{"formula": "In₂GaAsSb₂", "sg": "Imm2, No. 44", "case": "(010) biaxial strain, ε = +1.2%", "xc": "r2SCAN", "remark": "without LO-TO splitting", "highest zone-center phonon [cm⁻¹]": 218}
{"formula": "Ta₅NbC₆", "sg": "Pmmm, No. 47", "case": "(001) biaxial strain, ε = -1.5%", "xc": "CHGNet 0.3.0 (machine-learned potential)", "volume [Å³ per atom]": 11.2}
{"formula": "beta-Fe₂PO₅", "case": "under an applied pressure of 5 GPa", "xc": "LDA", "magnetic moment [μB per atom]": 0.00}
{"formula": "SnCu₃O₄", "sg": "P2/m, No. 10", "case": "under an applied pressure of 1.5 GPa", "xc": "WC", "density of states within about 0.2 eV of the Fermi level [states/eV per atom]": 0.394, "spin polarisation near the Fermi level [%]": -65.28, "largest spin moment on one atom [μB]": 0.505}
{"formula": "w-AlN", "case": "under an applied pressure of 12 GPa", "xc": "r2SCAN+D4", "volume [Å³ per atom]": 9.8, "measured": "AlN (P63mc) at ambient pressure: volume 10.43 Å³/atom (diffraction)"}
{"formula": "B3 AlSb", "xc": "r2SCAN", "mean electronic relative permittivity": 10.21, "long-wavelength refractive index (mean over directions)": 3.195, "birefringence (extraordinary less ordinary index)": 0.000, "measured": "electronic permittivity 10.24, refractive index 3.2 (298 K)"}
{"formula": "PtSi", "sg": "P6₃mc, No. 186", "xc": "PBE", "density of states within about 0.2 eV of the Fermi level [states/eV per atom]": 0.306, "mean Fermi velocity [10⁵ m/s]": 9.637}
{"formula": "ordered Hf₀.₅Ti₀.₅O₂", "sg": "C2/m, No. 12", "xc": "PBEsol", "lattice constant a [Å]": 12.64, "lattice constant b [Å]": 3.863, "lattice constant c [Å]": 6.738, "density [g/cm³]": 6.127, "mean distance to the nearest neighbour [Å]": 1.904, "β of the conventional cell [°]": 107.0, "measured": "Hf0.5Ti0.5O2 (Pbcn): density 7.21 g/cm³"}